With GGA-PBEsol, we obtain for monoclinic Ge<sub>5</sub>Si<sub>11</sub> [#6] (+2% biaxial strain in the (010) plane) a theoretical band gap of 0.00 eV.
Calculations on W2Re2SSe7 [P3m1] with rev-vdW-DF2 yield a formation energy per atom of -0.35 eV per atom.
Calculations on hexagonal LiBr [#194] with PBE+D3(BJ) yield a transverse sound velocity v<sub>t</sub> of the polycrystalline aggregate of 2.419 km s⁻¹ and a Θ<sub>D</sub> (elastic) of 294.9 K. Experimentally, LiBr (Fm-3m) has a Debye temperature of 340 K (from measurements near half the Debye temperature). Experimentally, LiBr (NaCl structure, Fm-3m) has a transverse speed of sound of 2.072 km/s (polycrystal, derived from elastic constants and density, VRH average).
With HSE, we obtain for Na2Cu2TeO6 [C2/m] (+1.5% uniaxial strain along [001]) a theoretical smallest valence-to-conduction band gap at the same k-point of 3.790 eV and a maximum local spin moment of 0.734 Bohr magnetons.
With HSE06@PBE, we obtain for Sb2STe2 [R3m] (+1% biaxial strain in the (0001) plane, other dimensions held) a theoretical smallest valence-to-conduction band gap at the same k-point of 0.656 eV.
With SevenNet-l3i5 (machine-learned potential), we obtain for rhombohedral Co<sub>2</sub>PdNi<sub>2</sub> [#166] a formation energy per atom of 0.10 eV per atom.
Calculations on L10 AuCu [P4/mmm] with rev-vdW-DF2 (remark: doubtful) yield a Fermi velocity averaged over the Fermi surface of 9.451 10⁵ m/s.
With PET-OMat-S (machine-learned potential), we obtain for Ta5WC6 [C2/m] a B<sub>0</sub> of 328 GPa.
Calculations on hexagonal Li<sub>6</sub>PBi [#187] (-0.75% biaxial strain in the (0001) plane) with GGA-PBEsol yield a mean atomic volume of 17.5 Å³/atom.
With GGA-PBEsol, we obtain for tetragonal Ba<sub>3</sub>HfTi<sub>2</sub>O<sub>9</sub> [#123] a theoretical smallest valence-to-conduction band gap at the same k-point of 1.956 eV.
With PET-MAD-S 1.6 (machine-learned potential), we obtain for orthorhombic Ca<sub>2</sub>ZnBi<sub>2</sub> [#72] a mean atomic volume of 29.9 Å³/atom.
Calculations on GaN with GFN1-xTB (tight binding) yield a mean atomic volume of 13.0 Å³/atom. Measurements on it find a volume of 11.52 Å³/atom (diffraction).
With r²SCAN, we obtain for AlAgSTe [Pmm2] an average electron effective mass of 0.20 m_0.
With PET-OMat-S (machine-learned potential), we obtain for tetragonal Ir<sub>2</sub>NiSi<sub>6</sub> [#139] a B<sub>0</sub> of 167 GPa.
With HSE, we obtain for cubic Na<sub>3</sub>ScI<sub>6</sub> [#225] (at 1.5 GPa) a theoretical smallest valence-to-conduction band gap at the same k-point of 3.242 eV.
Calculations on tetragonal NiCu<sub>2</sub>Li [#123] (on the lattice of NiCu2Zn) with PET-OMat-S (machine-learned potential) yield a lowest optical phonon frequency at Γ (imaginary shown as negative) of 143.9 1/cm.